r2SCAN+rVV10 predicts that Zn5Te4S [I-4] has a shear elastic modulus of 27 GPa and a Young's modulus E of 70 GPa. r2SCAN+rVV10 predicts that CaPdIn4 [Cmcm] has a shear elastic modulus of 29 GPa and a Young's modulus E of 76 GPa. r²SCAN predicts that AcCdIn [C2/m] has a shear elastic modulus of 30 GPa and a Young's modulus E of 75 GPa. r2SCAN+rVV10 gives indium monoxide (InO) [I4/mmm] a shear elastic modulus of 26 GPa and a Young's modulus E of 70 GPa. r²SCAN predicts that SC16 GaAs [Pa-3] has a shear elastic modulus of 52 GPa and a Young's modulus E of 124 GPa. Experimentally, GaAs (F-43m) has a Young's modulus of 117 GPa. Experimentally, GaAs (phase not stated) has a shear modulus of 46.6 GPa (isotropic average). r2SCAN+rVV10 gives CdZn3Se4 [P-43m] a shear elastic modulus of 24 GPa and a Young's modulus E of 65 GPa. r²SCAN gives Au5Cd8 [I-43m] a shear elastic modulus of 33 GPa and a Young's modulus E of 88 GPa. r2SCAN+U gives ZrV3O9 [Cc] a shear elastic modulus of 24 GPa and a Young's modulus E of 59 GPa. r2SCAN+rVV10 gives wurtzite indium arsenide a shear elastic modulus of 28 GPa and a Young's modulus E of 72 GPa. In experiments on InAs (F-43m), the shear modulus is 29.5 GPa (isotropic average of measured elastic constants) and the Young's modulus is 74 GPa. r²SCAN gives Nb4Cr2Si5 [Ibam] a shear elastic modulus of 118 GPa and a Young's modulus E of 288 GPa. r²SCAN gives Fe13Ge2 [P-1] a shear elastic modulus of 75 GPa and a Young's modulus E of 196 GPa. r2SCAN+U gives Au11V6O26 [P-1] a shear elastic modulus of 17 GPa and a Young's modulus E of 46 GPa. PBEsol predicts that Ba6Bi3O [Cmc21] has a shear elastic modulus of 6 GPa and a Young's modulus E of 17 GPa. r2SCAN+rVV10 predicts that FeTi6N4 [Cmcm] has a shear elastic modulus of 159 GPa and a Young's modulus E of 393 GPa. r²SCAN gives Hf2Zr3Ge4 [P21/c] a shear elastic modulus of 71 GPa and a Young's modulus E of 181 GPa. r²SCAN gives LiSr3TaO6 [R-3c] a shear elastic modulus of 53 GPa and a Young's modulus E of 136 GPa.